Simulation summary

Within HSE06 hybrid DFT, PtSn₄ (space group Ccce) is found to have a volume of 23.6 Å³ per atom. As measured, it has a volume of 23.39 Å³/atom (diffraction).
Within DFT (PBEsol), ZnPb₂SnS₄ (space group C2/m) is found to have a volume of 22.7 Å³ per atom.
Cs₂PdIClBr₂ (space group Pm) was studied in DFT (PBEsol) (remark: doubtful), where its mean electron effective mass equals 0.89 electron masses.
Within optB88-vdW, carbon ditelluride (CTe₂) (space group P4₂/mnm) is found to have a calculated smallest direct gap of 1.452 eV.
Within r2SCAN meta-GGA, Zr₄HfSiN₂ (space group P6̄m2) (under biaxial strain of -1.2% in the (0001) plane) is found to have a strain normal to the (0001) plane of 0.795 %.
Ge₅Si₃ (space group P4̄m2) was studied in DFT (PBEsol), where its volume equals 21.8 Å³ per atom.
Within DFT-LDA, lead orthogermanate (Pb₂GeO₄) (space group I4/mmm) (remark: doubtful: the cell is unstable against strain in DFT) is found to have an elastic constant C11 of 226.0 GPa, an elastic constant C12 of 91.84 GPa, an elastic constant C13 of 91.59 GPa, an elastic constant C33 of 211.9 GPa and an elastic constant C44 of -39.34 GPa.
Fe3N2 (space group I4/mmm) (spins ferromagnetic) was studied in HSE06 hybrid DFT, where its calculated band gap equals 0.00 eV.
BaAsTe₂F (space group C2/m) was studied in r2SCAN-L (remark: doubtful: the gap is so narrow that the bands may be inverted), where its mean electron effective mass equals 0.09 electron masses.
Within MACE-MPA-0 (machine-learned potential), A15 Mo3Ge (space group Pm-3n) is found to have a shear modulus (Hill average) of 94.50 GPa, a Young's modulus (Hill average) of 253.7 GPa, an elastic constant C11 of 425.5 GPa, an elastic constant C12 of 190.1 GPa, an elastic constant C44 of 81.56 GPa and a Poisson's ratio (Hill average) of 0.343.
Within DFT (PBEsol), Ba₃SrZn₃Br₁₄ (space group P31m) is found to have a mean electron effective mass of 0.31 electron masses.
Mg2TaO3 (space group P-3m1) was studied in r2SCAN meta-GGA, where its density of states within about 0.2 eV of the Fermi level equals 0.141 states/eV per atom.
Within TASK, CrMo3C2N2 (space group P3m1) is found to have a density of states within about 0.2 eV of the Fermi level of 0.356 states/eV per atom.
Ta₃W₁₃ (space group Amm2) (ε_[010] = -1%, uniaxial) was studied in r2SCAN meta-GGA, where its volume equals 16.2 Å³ per atom.
Within SCAN+rVV10, MoMnCrO₆ (space group P312) (remark: not the ground state) is found to have a net magnetic moment of 0.78 μB per atom.
NaAlSe₂ (space group I4̄2d) was studied in DFT (PBEsol), where its elastic constant C44 equals 17.03 GPa.
Within DFT (PBEsol), Sc₃Ni₂Zn (space group P4/mmm) is found to have a volume of 16.1 Å³ per atom.
Ni₅PtAl₂ (space group I4/mmm) was studied in SCAN+rVV10, where its net magnetic moment equals 0.23 μB per atom.
Rb2SeCl4Br2 (space group I4/mmm) was studied in optPBE-vdW, where its mean electron effective mass equals 0.56 electron masses.
Within LDA (VWN), Pt₄Cu₃Sn (space group I4/mmm) is found to have a density of states within about 0.2 eV of the Fermi level of 0.344 states/eV per atom.
HgBe₂Te₃ (space group Imm2) was studied in PET-OMAD-S (machine-learned potential), where its formation energy equals -0.26 eV per atom.
Within HISS, infinite-layer LaNiO₂ (ε_[001] = +0.8%, uniaxial) is found to have a calculated band gap of 0.00 eV.
CoPdNiSi₆ (space group P3m1) was studied in MACE-MPA-0 (machine-learned potential), where its volume equals 14.2 Å³ per atom.
Within r2SCAN meta-GGA, Nb₂WVO₈ (space group Cmmm) (remark: not the ground state) is found to have a bulk modulus of 236 GPa.
MnNiAl₂ (space group P4/mmm) was studied in HSE06 hybrid DFT, where its volume equals 13.4 Å³ per atom.
C₂H₆Hg₂O₆S₂ (space group C2/c) (P = 6 GPa) was studied in r2SCAN+D4, where its hole mass (harmonic mean over directions) equals 1.720 m_e.
Fe₃Sn (space group P6₃/mmc) ((101̄0) biaxial strain, ε∥ = +1%, ε⊥ = 0) was studied in HSE06 hybrid DFT, where its net magnetic moment equals 2.18 μB per atom. When unstrained Fe3Sn (P63/mmc) is measured, the saturation moment per atom is 1.7 μB (single crystal, 2 K, SQUID magnetometry).
Within DFT (PBEsol), Sc₂In₂P₃F₃ (space group C2) is found to have a volume of 19.9 Å³ per atom.
Within PET-OMat-S (machine-learned potential), InGaSe₂ (space group P4₂/m) is found to have an elastic constant C11 of 13.83 GPa, an elastic constant C12 of 2.00 GPa, an elastic constant C13 of 2.68 GPa, an elastic constant C33 of 28.50 GPa and an elastic constant C44 of -2.24 GPa.
Rb₂Ag₂ZrSe₄ (space group C222) (P = 4 GPa) was studied in DFT (PBEsol), where its hole mass (harmonic mean over directions) equals 0.740 m_e and its median energy of the optical transitions equals 4.677 eV.
BaLuAgS₃ (space group Cmcm) (under biaxial strain of +1% in the (001) plane) was studied in AM05, where its calculated smallest direct gap equals 1.815 eV.
Within PET-MAD-S 1.6+D3(BJ) (machine-learned potential), Bi₂S₂ICl (space group P3m1) is found to have a bulk modulus of 24 GPa.